(NH4)4P4O12 (Cmce): calculated and measured properties

Density: calculated: r²SCAN+rVV10 1.86 g/cm³ | expt.: 1.79 g/cm³ (ammonium tetrametaphosphate, single crystal, directly measured density); 1.81 g/cm³ (ammonium tetrametaphosphate, single crystal, X-ray density, X-ray diffraction)
Volume: calculated: r²SCAN+rVV10 9.61 Å³/atom | expt.: 9.91 Å³/atom (diffraction)